DFT results

Nb2AsP (Imm2)
functional: SevenNet-0 (machine-learned potential)
mean atomic volume: 17.1 Å^3/atom

InBN2 (P3m1), on the lattice of GaBN2
functional: GW (G0W0 from PBE)
calculated electronic band gap: 2.66 eV

cadmium telluride, +0.5% strain applied along the [111] axis
functional: bond-order (force field)
mean atomic volume: 34.2 Å^3/atom
expt.: unstrained CdTe (F-43m): volume 34.01 Å³/atom (diffraction)

CaHfAg2Sn4 intermetallic (P4/mmm)
functional: PBEsol
E_form: -0.30 eV atom⁻¹

spinel Sc2MnS4, -0.8% strain applied along the [001] axis
functional: PBE
net magnetization: 0.71 μ_B/atom

Ce2MnN2Cl2 (I4/mmm)
functional: PBEsol
unit cell dimension a: 3.732 Å
length of lattice vector c: 16.11 Å
density: 6.423 g/cc
average nearest-neighbor distance: 2.369 Å

Sn3SiGe4 (P-43m)
functional: PET-OMat-S (machine-learned potential)
bulk modulus K: 50 GPa

rock-salt CrN (Fm-3m)
functional: PBE
remark: not the ground state
N(E) within ~0.2 eV of EF: 1.159 states/eV per atom
average electron speed at the Fermi level: 2.149 10⁵ m/s
spin polarization near the Fermi level: 71.51 %
modulus of rigidity (Hill average): 103.4 GPa
VRH-averaged elastic modulus E: 264.4 GPa
stiffness matrix element C11: 371.8 GPa
expt.: Young's modulus 400 GPa (B1-NaCl); CrN (Fm-3m): C11 540 GPa (film, X-ray diffraction strain analysis of a polycrystalline coating)

cubic barium titanate (Pm-3m)
functional: PBEsol
lowest optical-branch frequency at the BZ center (negative for an imaginary mode): -197.5 cm-1

Fe3GeS4O (P-6m2)
functional: PBE
mean atomic volume: 17.0 Å^3/atom

Pb2ZnS2Se (Cm)
functional: PBE
remark: doubtful: the cell's symmetry or starting geometry may have kept it from a lower structure
mh* (harmonic average over directions): 0.440 m_0

tungsten molybdenum oxide WMo3O12 (Pm)
functional: HSE06@PBE
calculated direct band gap: 3.860 eV

Pt8GeSi3 (Pm)
functional: r²SCAN
N(E) within ~0.4 eV of EF: 0.152 states/eV per atom

BaSrTi2O6 (Amm2)
functional: SevenNet-l3i5 (machine-learned potential)
E_form: -3.12 eV atom⁻¹

calcium indium silicide CaIn2Si2 (P4mm)
functional: MACE-MPA-0 (machine-learned potential)
stiffness matrix element C11: 43.67 GPa
stiffness matrix element C12: 19.33 GPa
stiffness matrix element C13: 22.39 GPa
stiffness matrix element C33: 37.54 GPa
stiffness matrix element C44: -4.16 GPa

indium manganese fluoride In2MnF4 (I4/mmm)
functional: CHGNet 0.3.0 (machine-learned potential)
remark: without LO-TO splitting
highest Γ-point phonon frequency: 379 cm-1

IrCu intermetallic (Cmmm)
functional: PET-OMat-S (machine-learned potential)
E_form: 0.18 eV atom⁻¹

CoPdAuIn intermetallic (F-43m), at 4 gigapascals
functional: PBEsol
unit cell dimension a: 6.244 Å
density: 13.02 g/cc
average nearest-neighbor distance: 2.704 Å
Au-site bond length averaged over the 8 nearest neighbours: 2.704 Å

hafnium zirconium titanium selenide HfZrTi2Se8 (Pmm2), under +5.4% shear between [100] and [010]
functional: PBE+D3(BJ)
energy difference ΔE with respect to the unstrained lattice: 6.361 meV/atom
shear stress: 1.571 GPa

W2TeO9 (Cmmm), -3.6% strain applied along the [100] axis
functional: PBE
remark: doubtful
effective mass of electrons: 0.26 m_0

TiNbGe2Si2 (C2)
functional: PBEsol
mean atomic volume: 14.9 Å^3/atom

CdHgZn2S4 (Cm)
functional: r²SCAN
mh* (harmonic average over directions): 0.393 m_0

GaBPSb (Pmm2)
functional: PET-OMAD-S (machine-learned potential)
remark: doubtful: it relaxed to a cell whose proportions differ from the given one's by over 8%
mean atomic volume: 18.7 Å^3/atom

antiperovskite ZnCo3C
functional: PBEsol
calculated electronic band gap: 0.00 eV